First-principles data

1. bismuth magnesium gallium telluride BiMg₂GaTe₂ (P6₃/mmc): optB86b-vdW density 4.97 g/cm^3, DOS at the Fermi level 0.37 per eV per atom
2. MgZnO2 (Pna21): r2SCAN density 4.28 g/cm^3, energy relative to competing phases 52 meV/atom, cohesive energy (E_coh) 4.47 eV per atom
3. LiSi₅BO₁₂ (P2₁): r²SCAN+rVV10 static relative permittivity 4
4. alpha-CsSnBr₃, start: r²SCAN: G₀W₀@r²SCAN lowest direct QP gap from one-shot GW starting from r2SCAN 1.19 eV, minimum direct gap minus fundamental gap from G0W0 on top of r2SCAN 0.00 eV
5. tetragonal CsPb₂Br₅: HSE06+D3 calculated band gap 3.9 eV; vs expt.: optical gap = 3.4 eV (tetragonal layered, single crystal, UV-vis absorption)
6. radium cadmium arsenide Ra₂Cd₆As₅ (R-3m): r²SCAN+rVV10, from the optical spectrum conduction-electron plasma energy 2.79 eV
7. layered perovskite La₂Ti₂O₇(001) surface (P2₁): r2SCAN surface formation energy 0.7 J m⁻²
8. Na₂PtAsP (Cmcm): PBE density 5.28 g/cm^3, energy relative to competing phases 117 meV/atom, cohesive energy (E_coh) 3.23 eV per atom, DOS at the Fermi level 0.41 per eV per atom
9. Ba2Cd(BO3)2 (C2/m): r2SCAN density 5.58 g/cm^3, energy relative to competing phases -28 meV/atom, cohesive energy (E_coh) 5.84 eV per atom
10. SrZnSbF (P4/nmm): HSE06 calculated band gap 0.6 eV
11. Li₃Sn₃AsP₂ (P31m): r²SCAN, of the electrons alone refractive index 3.249, optical birefringence 0.641
12. DyCu₂S₂I (P-3m1): r2SCAN (remark: 4f moments left out) net magnetic moment μ 0.0 μB per atom
13. strontium mercury germanide Sr₅HgGe₂ (I4/mcm): PBE net magnetic moment μ 0.0 μB per atom
14. Sb₂O₂(SO₄) (P2₁2₁2): r²SCAN+D4 net magnetic moment μ 0.0 μB per atom
15. Lu₂PClF (P-3m1): r²SCAN+rVV10 average volume per atom 19 Å^3/atom
16. Sn₂GeSe₃ (P3m1): HSE06 calculated minimum vertical gap between the valence and conduction bands 0.34 eV
17. LaGaO3 (Imma): r²SCAN, of the electrons alone, at long wavelengths refractive index 2.157, optical birefringence 0.052
18. BiSbTeS₂ (Pnma): r²SCAN+rVV10 static relative permittivity 52
19. BaAgP₃O₉ (P-6c2): r²SCAN+rVV10 enthalpy of formation -2.4 eV per atom
20. Ni₃ZnGaSn intermetallic (P-6m2): PBEsol resistivity ρ at 300 K 7 μΩ-cm
21. Cu(AsF₆)F (Imma): r2SCAN density 3.58 g/cm^3, energy relative to competing phases -15 meV/atom, cohesive energy (E_coh) 3.56 eV per atom
22. MgAg₆Sn intermetallic (Fm-3m): r2SCAN net magnetic moment μ 0.0 μB per atom
23. sodium gold fluoride NaAuF₄ (I4/mcm), temperature: 300: Boltzmann equation in r²SCAN r²SCAN-calculated mean κph at 300 K 1.54 W/m·K
24. YIF (P4/nmm): rev-vdW-DF2 density 5.71 g/cm^3, energy relative to competing phases 253 meV/atom